First-principles data

rock-salt scandium monoantimonide [Fm-3m]
functional: MACE-MPA-0 (machine-learned potential)
atomic volume: 26 Å^3/atom
expt.: volume 24.87 Å³/atom (diffraction)

wurtzite zinc monosulfide [P63mc], biaxial ε∥ = -0.75%, (0001) plane
functional: GGA-PBE
atomic volume: 20 Å^3/atom
expt.: unstrained ZnS (P63mc): volume 19.81 Å³/atom (diffraction)

rock-salt NaCl [Fm-3m]
functional: r2SCAN meta-GGA
theoretical direct band gap: 6.000 eV
expt.: band gap 8.5 eV (rock-salt, approximate)

zinc-blende boron monoarsenide, ε = +3.6% along [111], all other strain components zero
functional: DFT-LDA
strain energy Es: 17.77 meV atom⁻¹
σ (uniaxial, tension positive): 11.52 GPa

MoSiC2 [P-4m2]
functional: GGA-PBEsol
E_form: 0.4 eV/atom

beta-trisilicon tetranitride, P63/m before relaxation
functional: non-SCC DFTB (tight binding)
atomic volume: 10 Å^3/atom
expt.: volume 10.40 Å³/atom (295 K, diffraction)

AlB3N4 [Cm]
functional: GGA-PBEsol
Vickers hardness predicted by an empirical model: 33.38 GPa
longitudinal acoustic velocity (polycrystalline average): 13.28 km/s
transverse sound velocity vt of the polycrystalline aggregate: 8.041 km/s
ΘD (elastic): 1383 K

L10 PdPt [P4/mmm]
functional: r2SCAN meta-GGA
remark: doubtful: the average over energy may be far from the value at the Fermi level itself, and can even change the other way
DOS near EF (about ±0.4 eV): 1.487 states/eV per atom

Ti2NbCN2 [P3m1]
functional: WC
DOS near EF (about ±0.2 eV): 0.374 states/eV per atom

SrMg2N2 [P-3m1], uniaxial strain ε = -0.8% along [11-20]
functional: PET-MAD-S 1.6 (machine-learned potential)
average lattice thermal conductivity at 300 K: 10.17 W/m·K
in-plane (⊥ c) lattice thermal conductivity at 300 K: 11.21 W/m·K
κL along the c axis at 300 K: 8.075 W/m·K
average lattice thermal conductivity of the isotopically pure crystal at 300 K: 10.32 W/m·K

B32 NaIn
functional: GGA-PBE
atomic volume: 26 Å^3/atom
expt.: volume 24.63 Å³/atom (diffraction)

LiGa3 [Pm-3m]
functional: DFT-LDA
atomic volume: 15 Å^3/atom